Calculated properties

According to GLLB-SC, chalcopyrite MgSiN<sub>2</sub> (+3% biaxial strain in the (001) plane, other dimensions held) has a calculated min. direct gap of 6.465 eV. In experiments on MgSiN2 (Pna21), the smallest direct gap is 6.35 eV (film, optical transmittance).
At the PBEsol level, half-Heusler ScRhTe (+2.25% biaxial strain in the (001) plane, other dimensions held) shows a calculated min. direct gap of 0.146 eV.
At the mBEEF level, Sr<sub>3</sub>Zn<sub>3</sub>BiAs<sub>2</sub>H<sub>3</sub> (R3, #146) (at 7.5 GPa) shows a calculated min. direct gap of 1.491 eV.
According to HSE06, Mg<sub>4</sub>TaNbN<sub>6</sub> (Cm, #8) (at 2.5 GPa) has a calculated min. direct gap of 2.872 eV.
According to GW (G₀W₀@PBEsol), CsCaAs (P4/nmm, #129) has a calculated min. direct gap of 2.469 eV.
According to r2SCAN0, SrThF<sub>6</sub> (R-3, #148) has a calculated min. direct gap of 9.977 eV.
At the r2SCAN+D3(BJ)-ATM level, YInO3 (Pnma) (-1.5% biaxial strain in the (001) plane) shows a calculated min. direct gap of 3.579 eV.
According to LDA, Zn2Si2PAs3 (C2) (+2% biaxial strain in the (001) plane) has a calculated min. direct gap of 0.990 eV.